Task: estimate the MS2 result for the (101̄0) surface of hexagonal close-packed Al (19.7 Å film).
Answer: density of states within about 0.4 eV of the Fermi energy 0.412 states/eV per atom

Q: What does r2SCAN meta-GGA give for the neutral Hg_Cd defect in ordered Cd₀.₅Hg₀.₅Te (No. 156) (36-atom cell, from the pure elements) (remark: doubtful: it includes the strain energy of another functional's geometry)?
A: The formation energy E_f is 0.76 eV.

As measured, ZrO2 (phase not stated) has an electron affinity of 2.5 eV.
Q: What does PW91 give for the (100) surface of ZrO2 (P42/nmc) (9.1 Å film)?
A: The EA is 2.26 eV.

Q: What does DFT (PBEsol) give for the (001) surface of LiAgF4 (P21/c) (4.0 Å film)?
A: The valence band maximum below the vacuum level is 8.20 eV.

Q: What does PBE+D3(BJ) give for the neutral V_Mo defect (next to 3 S and 3 Te) in TiMo₃S₄Te₄ (No. 156) (36-atom cell)?
A: The mean outward displacement of first-shell atoms from the defect site is 0.004 angstrom and the maximum host-atom displacement is 0.219 angstrom.

Q: What does DFT (PBEsol) give for C15 HfMo₂?
A: The density of states within about 0.4 eV of the Fermi energy is 0.569 states/eV per atom.

Q: What does r²SCAN+rVV10 give for the (010) surface of Fe3Co2Ni (Cmmm) (5.8 Å film)?
A: The magnetic moment is 2.22 μ_B/atom.

Task: estimate the DFT (PBEsol) result for the (112̄0) surface of ordered Al₀.₅In₀.₅N (No. 160) (9.9 Å film).
Answer: EA 4.36 eV

Task: estimate the DFT (PBEsol) result for a two-dimensional structure of InTe (No. 187) (2 layers).
Answer: valence band maximum below the vacuum level 5.11 eV

Q: What does PET-OMAD-S (machine-learned potential) give for Li₂TaNbO₆ (No. 146)?
A: The enthalpy of mixing ΔH_mix from the R3c end members LiTaO₃ and LiNbO₃ is 2.144 meV atom⁻¹.

Q: What does HSE06@PBE give for the (112̄0) surface of GaAlO₃ (No. 148) (7.4 Å film)?
A: The valence band maximum below the vacuum level is 8.39 eV.

Task: estimate the r2SCAN meta-GGA result for the (110) surface of rocksalt AlN (4.3 Å film).
Answer: surface energy γ 3.89 J/m²

Task: estimate the DFT (PBEsol) result for ordered Cd₀.₅Zn₀.₅Te (No. 160).
Answer: average volume per atom 30.7 Å^3/atom

Task: estimate the DFT (PBEsol) result for CuAu-ordered Al₀.₅In₀.₅As.
Answer: incompressibility 63 GPa

Experiment gives InSb (F-43m) a volume of 33.85 Å³/atom (diffraction).
Task: estimate the r2SCAN meta-GGA result for zincblende InSb.
Answer: average volume per atom 35.2 Å^3/atom

Q: What does r2SCAN meta-GGA give for the Mg_Al defect (site 1 of 7) in Al₇P₂As₅ (No. 160) (1 in 21)?
A: The a-axis lattice constant is 3.983 angstrom, the c-axis length is 68.30 angstrom, the average nearest-neighbor distance at the 4-coordinate dopant site is 2.540 angstrom and the relative variation of the volume per atom is 0.830 %.

In the lab, undoped GaN (zincblende, F-43m) shows a band gap of 3.3 eV (0 K, direct).
Q: What does DFT (PBEsol) give for the neutral Hᵢ defect in zincblende GaN (No. 216) (32-atom cell)?
A: The theoretical maximum gap around the Fermi energy is 1.587 eV and the theoretical electronic gap between occupied and empty levels is 0.000 eV.

Q: What does DFT (PBE) give for the neutral Pb_Ca defect in CaPbB₄C₄ (No. 97) (40-atom cell, from the pure elements)?
A: The formation energy E_f is 3.60 eV.

Task: estimate the DFT (PBE) result for Mg₂CdPr (No. 225).
Answer: theoretical bandgap 0.00 eV

Q: What does PBE+D3(BJ) give for a neutral Ag vacancy in Li3Ag (Fm-3m) (32-atom cell)?
A: The density of states within about 0.4 eV of the Fermi energy is 0.368 states/eV per atom.

Q: What does mBJ give for MgCdZn3O5 (Cm)?
A: The conduction-band effective mass is 0.36 m₀.

Task: estimate the PBE+D3(BJ) result for the Nb_Mo defect (next to 3 Se and 3 Te) in ordered MoSe₁.₅Te₀.₅ (No. 31) (1 in 8).
Answer: a-axis lattice constant 3.306 angstrom, unit cell dimension b 13.13 angstrom, c-axis length 5.792 angstrom, average nearest-neighbor distance at the 6-coordinate dopant site 2.657 angstrom and relative variation of the volume per atom 0.519 %

Q: What does optB88-vdW give for a sheet of HfS3 (P21/m) (2 layers)?
A: The conduction-band effective mass is 0.43 m₀.

Q: What does DFT (PBE) give for Li₃NbTeS₃ (No. 160)?
A: The conduction-band effective mass is 1.72 m₀.